Computed values

Q: What does HSE06 give for TiCr2 (Fd-3m) (-3% biaxial strain in the (001) plane)?
A: The frequency of the lowest Γ-point optical mode (negative values denote imaginary frequencies) is 238.7 cm⁻¹.

Task: estimate the r2SCAN result for ZrGeO4 (I41/amd).
Answer: Voigt–Reuss–Hill shear modulus 90.41 GPa, Young's modulus (Voigt–Reuss–Hill average) 237.5 GPa, C11 372.9 GPa, C12 82.89 GPa, C13 145.5 GPa and C33 440.7 GPa

Task: estimate the PBEsol result for K2NaRbAg2Bi2 (Pm) (remark: doubtful).
Answer: low-frequency dielectric constant 15.8

Task: estimate the vdW-DF2 result for Ba2SrBi2 (P-3m1).
Answer: frequency of the lowest Γ-point optical mode (negative values denote imaginary frequencies) 45.75 cm⁻¹

Q: What does MACE-MPA-0 (machine-learned potential) give for Pt5Pd (Cmmm) (remark: without LO-TO splitting)?
A: The ω_max(Γ) is 189 cm⁻¹.

Task: estimate the LDA result for SrO (P63/mmc) (input structure in space group P63/mmc).
Answer: cell volume per atom 19.4 Å³ per atom
In the lab, SrO (Fm-3m) shows a volume of 14.99 Å³/atom (diffraction).

Task: estimate the PET-OMat-S+D3(BJ) (machine-learned potential) result for MgBe7S5Se3 (P3m1).
Answer: Voigt–Reuss–Hill shear modulus 43.80 GPa, Young's modulus (Voigt–Reuss–Hill average) 112.1 GPa, C11 158.1 GPa, C12 51.57 GPa, C13 39.19 GPa and C33 189.8 GPa

Q: What does HSE06 give for InGa2P2Sb (Cm)?
A: The formation enthalpy is -0.27 eV per atom.

Task: estimate the HSE06 result for Ca2VO3 (C2/m).
Answer: electron effective mass 0.86 m_e

Task: estimate the MS2 result for TaWPd6 (Cmmm) (remark: doubtful: it includes the strain energy of another functional's geometry).
Answer: formation enthalpy -0.27 eV per atom

Q: What does HSE06 give for CsLiHgF6 (P312)?
A: The calculated bandgap is 0.00 eV.

Task: estimate the LDA result for CdSiP2 (I-42d).
Answer: formation enthalpy -0.20 eV per atom
In experiments on CdSiP2 (I-42d), the formation enthalpy is -108.8 kJ/mol.

Task: estimate the r2SCAN result for B2AsP (P-4m2) (3:3 superlattice).
Answer: crystal density 4.184 g/cm³, mean nearest-neighbour distance 2.011 Å, a-axis length 3.295 Å, unit-cell edge length c 13.99 Å, mean P–neighbor distance (4 nearest neighbors) 1.990 Å and mean As–neighbor distance (4 nearest neighbors) 2.047 Å

Task: estimate the r2SCAN+D3(BJ) result for bismuthinite (Bi2S3) (Pnma) ((100)-plane biaxial strain: +0.75%).
Answer: cell volume per atom 25.2 Å³ per atom
Measurements on unstrained Bi2S3 (Pnma) find a volume of 24.91 Å³/atom (diffraction).

Task: estimate the PET-OMAD-S+D3(BJ) (machine-learned potential) result for ZnCdHg2Te4 (P-42m).
Answer: C44 19.82 GPa, Poisson's ratio (Hill) 0.368, longitudinal wave velocity of the polycrystalline aggregate 3.018 km s⁻¹, S-wave velocity of the polycrystalline material 1.379 km s⁻¹ and θD from the mean sound velocity 146.5 K

Task: estimate the PET-OMat-S (machine-learned potential) result for CrCu5 (Cmmm) (remark: not the ground state).
Answer: B0 128 GPa

Task: estimate the LDA result for GeBi2Te4 (R-3m) (-1.5% uniaxial strain along [0001], other dimensions held).
Answer: calculated minimum direct band gap 0.497 eV
Experiment gives unstrained GeBi2Te4 (R-3m) a band gap of 0.2 eV.

Q: What does PBEsol+DMFT give for VPd3 (Pm-3m) (+2.4% biaxial strain in the (111) plane) (remark: not the ground state)?
A: The largest screened d-shell local moment in the paramagnetic phase is 1.859 μ_B, the largest instantaneous d-shell magnetic moment is 2.514 μ_B and the quasiparticle mass enhancement is 2.754.

Task: estimate the PBEsol+SOC result for Rb2LuBiS4 (P2/m) (at p = 4 GPa).
Answer: calculated minimum direct band gap 1.896 eV

Task: estimate the r2SCAN result for GeSi3 (P-4m2) (remark: doubtful: two programs disagree under PBEsol).
Answer: κL along the c axis at 300 K 75.61 W/mK
In the lab, Si0.75Ge0.25 (alloy, amorphous) shows a thermal conductivity of 0.76 W/(m K) (298 K, sputtered film, out-of-plane).

Q: What does r2SCAN give for CdZn4Te5 (P3m1) (remark: without LO-TO splitting)?
A: The ω_max(Γ) is 200 cm⁻¹.

Q: What does rVV10 give for CsVOBr3Cl (P1)?
A: The θD from the mean sound velocity is 130.4 K.

Task: estimate the rVV10 result for ZrVI6 (P-31m) (remark: not the ground state).
Answer: B0 16 GPa

Q: What does rev-vdW-DF2 give for Lu3C (Immm)?
A: The cell volume per atom is 22.0 Å³ per atom.